{"compound": "HfO2", "space_group": "Pca21", "method": "DFT-PBEsol", "computed Eg [eV]": 4.34, "measured": "HfO2 (phase not stated): band gap = 5.5 eV (approximate)"}
{"compound": "bismuthinite (Bi2S3)", "space_group": "Pnma", "system": "+1.5% biaxial strain in the (100) plane", "method": "r2SCAN+D3(BJ)-ATM", "computed Eg [eV]": 1.66, "measured": "unstrained Bi2S3 (orthorhombic, Pnma): band gap = 1.3 eV"}
{"compound": "2H-tungsten diselenide", "system": "(0001) biaxial strain, ε = +3%", "method": "evGW@r2SCAN", "computed Eg [eV]": 1.17, "measured": "unstrained WSe2 (P63/mmc): band gap = 1.2 eV (indirect)"}
{"compound": "monoclinic SrCaSc2N2O2", "space_group": "No. 6", "method": "N12", "computed Eg [eV]": 2.16}
{"compound": "monoclinic Y3Sc2InN6", "space_group": "No. 12", "system": "[010] axis strained uniaxially by +2.4%", "method": "DFT-HSE06", "computed Eg [eV]": 1.65}
{"compound": "NiPdZn10", "space_group": "C2/m", "method": "rMS-RPBEl", "computed Eg [eV]": 0.00}
{"compound": "wurtzite cadmium oxide", "space_group": "No. 186", "system": "uniaxial ε_[1-100] = +2%, ε⊥ = 0", "method": "DFT-PBEsol", "computed Eg [eV]": 0.00, "measured": "unstrained CdO (phase not stated): optical gap = 2.1 eV (table mostly from optical gaps)"}
{"compound": "rhombohedral MgB2SiO6", "space_group": "No. 148", "method": "DFT-HSE06", "computed Eg [eV]": 7.86}
{"compound": "orthorhombic barium zincate", "space_group": "No. 63", "method": "DD-r2SCANH", "computed Eg [eV]": 4.90}
{"compound": "hexagonal PtZn2Al", "space_group": "No. 194", "method": "BEEF-vdW", "computed Eg [eV]": 0.00}
{"compound": "tetragonal NaCuHgSnSe4", "space_group": "No. 82", "method": "HISS", "computed Eg [eV]": 1.43}
{"compound": "monoclinic HgPb3S2Te2", "space_group": "No. 8", "method": "HISS", "computed Eg [eV]": 0.70}
{"compound": "monoclinic Cs2ScAlTe4", "space_group": "No. 5", "system": "(001) biaxial strain, ε = +1%", "method": "DFT-HSE06", "computed Eg [eV]": 2.83}
{"compound": "tetragonal LaNi2P2", "space_group": "No. 139", "system": "(001) biaxial strain, ε = +2%", "method": "v2-sregTM", "computed Eg [eV]": 0.00, "measured": "unstrained LaNi2P2 (I4/mmm): band gap = 0 eV (metallic, no gap)"}
{"compound": "hexagonal GeSiC2", "space_group": "No. 187", "method": "HSE06+D3(BJ)", "computed Eg [eV]": 2.29}
{"compound": "trigonal Ba2TiMnSe6", "space_group": "No. 164", "system": "(0001) biaxial strain, ε = +2.25%", "method": "r2SCAN+SOC", "remark": "not the ground state", "computed Eg [eV]": 0.00}